C7H7N5O3 (P-1): calculated and measured properties

Volume
- calculated, r²SCAN+rVV10: 8.24 Å³/atom
- expt.: 8.72 Å³/atom (295 K, diffraction)